Calculated properties

ZnMn3Te4 (P-3m1)
functional: PET-OMat-S (machine-learned potential)
G_Hill: 12.10 GPa
VRH-averaged elastic modulus E: 32.89 GPa
elastic stiffness c11: 63.88 GPa
elastic stiffness c12: 32.12 GPa
elastic stiffness c13: 28.78 GPa
elastic stiffness c33: 48.58 GPa

NiAuSn8 (C222)
functional: MACE-MPA-0 (machine-learned potential)
G_Hill: 13.43 GPa
VRH-averaged elastic modulus E: 37.17 GPa
Poisson's ratio from the Hill-averaged bulk and shear moduli: 0.384
speed of sound (longitudinal, polycrystalline): 2.970 km s⁻¹
transverse sound velocity vt of the polycrystalline aggregate: 1.288 km s⁻¹
Debye temperature (elastic): 148.7 K

cuprite red copper oxide
functional: DFT-PBEsol
G_Hill: 5.67 GPa
VRH-averaged elastic modulus E: 16.76 GPa
elastic stiffness c11: 139.9 GPa
elastic stiffness c12: 125.0 GPa
elastic stiffness c44: 4.71 GPa
experiment: shear modulus 10.35 GPa (cuprite), Young's modulus 30.12 GPa (cuprite), C11 121 GPa, C12 105 GPa (cuprite, simple cubic, quoted earlier experiment), C44 10.9 GPa (4 K, ultrasonic pulse echo)

Mg3ZnO4 (P4/mmm)
functional: rigid-ion Morse (force field)
G_Hill: 103.5 GPa
VRH-averaged elastic modulus E: 258.8 GPa
total energy with respect to the P3m1 structure: -127.7 meV/atom
Poisson's ratio from the Hill-averaged bulk and shear moduli: 0.251
speed of sound (longitudinal, polycrystalline): 8.346 km s⁻¹
transverse sound velocity vt of the polycrystalline aggregate: 4.815 km s⁻¹

HfNbO4 (P21)
functional: MACE-MPA-0 (machine-learned potential)
G_Hill: 89.07 GPa
VRH-averaged elastic modulus E: 234.9 GPa
Poisson's ratio from the Hill-averaged bulk and shear moduli: 0.319
speed of sound (longitudinal, polycrystalline): 6.310 km s⁻¹
transverse sound velocity vt of the polycrystalline aggregate: 3.256 km s⁻¹
Debye temperature (elastic): 487.3 K

Ta2CoNiSi2 (R3m)
functional: PET-OMat-S (machine-learned potential)
G_Hill: 91.86 GPa
VRH-averaged elastic modulus E: 238.2 GPa
elastic stiffness c11: 315.8 GPa
elastic stiffness c12: 133.4 GPa
elastic stiffness c13: 136.3 GPa
elastic stiffness c33: 312.3 GPa

InGaAlP3 (Imm2), using the InGaAlAs3 cell parameters
functional: PET-OMat-S (machine-learned potential)
G_Hill: 36.81 GPa
VRH-averaged elastic modulus E: 83.81 GPa
Poisson's ratio from the Hill-averaged bulk and shear moduli: 0.139
speed of sound (longitudinal, polycrystalline): 5.157 km s⁻¹
transverse sound velocity vt of the polycrystalline aggregate: 3.341 km s⁻¹
Debye temperature (elastic): 370.5 K

alpha-elemental tantalum
functional: CHGNet 0.3.0 (machine-learned potential)
G_Hill: 26.91 GPa
VRH-averaged elastic modulus E: 77.18 GPa
elastic stiffness c11: 225.4 GPa
elastic stiffness c12: 179.6 GPa
elastic stiffness c44: 29.95 GPa
Poisson's ratio from the Hill-averaged bulk and shear moduli: 0.434
experiment: shear modulus 68.9 GPa (fiber), Young's modulus 186 GPa (bulk), C11 260.23 GPa (cubic, single crystal, 298 K), C12 161 GPa (bcc, single crystal, 298 K), C44 81.8 GPa (single crystal, 298 K), Poisson's ratio 0.35 (bcc, soft annealed)